Computed values

1. Sr2PdH4 in I4/mmm: PET-MAD-S 1.6 (machine-learned potential) ΔE_f -0.59 eV per atom
2. As (arsenic) in Imma, No. 74: rev-vdW-DF2 volume per atom 21.7 Å³ per atom; vs lab value: As (R-3m): volume 21.33 Å³/atom (78 K, diffraction)
3. L12 niobium trialuminide: DFT (LDA) (remark: doubtful: it includes the strain energy of another functional's geometry) ΔE_f -0.28 eV per atom; vs lab value: NbAl3 (I4/mmm): formation enthalpy -28.4 kcal/mol (298 K)
4. Sc2VAsO8 in I-4, +1% uniaxial strain along [001]: DFT (PBEsol) (remark: doubtful) harmonic average of the effective mass of holes over crystal directions 2.385 m₀
5. Zn8SeTe7 in Pmm2, No. 25, shear strain of +2.4% between the [100] and [001] directions: TPSSh (remark: doubtful) imaginary part of the refractive index at 589 nm 0.064, imaginary part of the refractive index at 193 nm 2.160
6. Y5Sn3N8 (yttrium tin nitride) in R-3m, No. 166: hybrid DFT (HSE06) calculated energy gap 0.00 eV
7. CH4N2Se in P21212, No. 18, at 2 GPa: rVV10 calculated energy gap 2.10 eV
8. YMnC2 (yttrium manganese carbide) in Cmcm, No. 63, up-up-down-down magnetic structure: HSEsol calculated energy gap 0.00 eV
9. intermetallic MnPt2Co3 in C2/m, No. 12, [010] axis strained by +1.5%, remaining dimensions unchanged: hybrid DFT (HSE06) (remark: doubtful: the cell isn't fully relaxed) electronic DOS in a window of about ±0.2 eV centered on the Fermi energy 0.297 states/eV per atom, spin polarization P close to the Fermi level -32.53 %, maximum local spin moment 4.186 μ_B, total energy per atom referenced to zero strain 7.367 meV atom⁻¹, uniaxial stress (tension positive) 0.851 GPa
10. inverse Heusler Fe2CoGe, uniaxial strain ∥ [001]: -1%: rMS-RPBEl electronic DOS in a window of about ±0.2 eV centered on the Fermi energy 0.416 states/eV per atom, average Fermi velocity 4.121 10⁵ m/s, spin polarization P close to the Fermi level 39.47 %, maximum local spin moment 2.702 μ_B
11. Cu2SbSn in Cmmm, No. 65: DFT (PBEsol) electronic DOS in a window of about ±0.2 eV centered on the Fermi energy 0.393 states/eV per atom, average Fermi velocity 10.29 10⁵ m/s
12. In3GaTe4 (indium gallium telluride), atomically thin sheet, ε = +1.5% along the shortest lattice translation, zero transverse strain: DFT (PBEsol) electron effective mass m* 0.17 m₀